Simulation summary

[DFT (r2SCAN)] tetragonal Ga₃Ti₁₂Zn (P4/mmm): lattice constant a = 4.006 Å, lattice constant c = 16.01 Å
[DFT (r2SCAN)] hexagonal AlN₂SiTi₄ (P6̄m2): lattice constant a = 2.976 Å, lattice constant c = 13.20 Å, density = 4.505 g/cm³, mean distance to the nearest neighbour = 2.242 Å, shortest distance between two atoms = 2.071 Å
[DFT (r2SCAN)] hexagonal KLiS (P6₃/mmc), Br_S, substituted fraction x = 1/8: lattice constant a = 4.216 Å, lattice constant c = 9.433 Å, mean distance from the doped site to its 3 nearest neighbours = 2.685 Å, change in volume per atom = 6.470 %
[DFT (r2SCAN)] triclinic Al₂AsP (P1): lattice constant a = 3.932 Å, lattice constant b = 6.809 Å, lattice constant c = 13.51 Å
[DFT (r2SCAN)] orthorhombic S₃SeSnV (Ima2), Cl_Se, x_Cl = 25%: lattice constant a = 7.618 Å, lattice constant b = 10.32 Å, lattice constant c = 6.845 Å, mean distance from the doped site to its 4 nearest neighbours = 2.835 Å, change in volume per atom = 0.634 %
[DFT (r2SCAN)] AlBiSe, Te_Bi in a sheet, substituted fraction x = 1/12: lattice constant a = 3.946 Å, lattice constant b = 7.606 Å, height between the outermost atoms = 3.178 Å, mean distance from the doped site to its 3 nearest neighbours = 2.912 Å, change in area per atom = -0.942 %
[DFT (r2SCAN)] cubic AsBa₄ (Pm3̄m), Ge_As, x_Ge = 25%: lattice constant a = 6.579 Å, mean distance from the doped site to its 6 nearest neighbours = 3.304 Å, change in volume per atom = 0.665 %
[DFT (r2SCAN)] trigonal IrMg₃Zn₈ (P3m1), Ag_Mg (next to 4 Mg and 12 Zn), substituted fraction x = 1/9: lattice constant a = 5.022 Å, lattice constant c = 8.144 Å, mean distance from the doped site to its 16 nearest neighbours = 2.988 Å, change in volume per atom = -0.827 %
[DFT (PBEsol)] juangodoyite C₂CuNa₂O₆: lattice constant a = 5.679 Å, lattice constant b = 8.072 Å, lattice constant c = 6.169 Å [experimental value: a = 5.645, c = 6.171 Å (powder, X-ray diffraction, on the paper's own axes)]
[DFT (r2SCAN)] L12 Pt₃Sn, Si_Sn, substituted fraction x = 1/8: lattice constant a = 4.008 Å, mean distance from the doped site to its 12 nearest neighbours = 2.778 Å, change in volume per atom = -1.252 %
[DFT (r2SCAN)] cooperite (PtS), Ge_S, substituted fraction x = 1/16: lattice constant a = 3.483 Å, lattice constant c = 6.197 Å, mean distance from the doped site to its 4 nearest neighbours = 2.383 Å, change in volume per atom = 0.711 %
[DFT (r2SCAN)] triclinic Cu₄Pt₇ (P1̄): lattice constant a = 4.673 Å, lattice constant b = 4.717 Å, lattice constant c = 7.167 Å
[DFT (r2SCAN)] monoclinic CdTe₅Zn₄ (Cm): lattice constant a = 14.54 Å, lattice constant b = 4.376 Å, lattice constant c = 10.75 Å
[DFT (r2SCAN)] orthorhombic Cu₂GaInO₄ (Imm2), S_O (site 4 of 4), substituted fraction x = 1/16: lattice constant a = 3.157 Å, lattice constant b = 23.25 Å, lattice constant c = 5.523 Å, mean distance from the doped site to its 4 nearest neighbours = 2.282 Å, change in volume per atom = 3.338 %
[DFT (r2SCAN)] NbSe₆Zr₂, As_Se (next to 1 Nb and 2 Zr) in a sheet, substituted fraction x = 1/18: lattice constant a = 3.704 Å, lattice constant b = 19.33 Å, height between the outermost atoms = 3.242 Å, mean distance from the doped site to its 3 nearest neighbours = 2.628 Å, change in area per atom = 0.367 %
[DFT (r2SCAN)] tetragonal La₄SbSe₃ (I4/mmm): lattice constant a = 6.238 Å, lattice constant c = 12.45 Å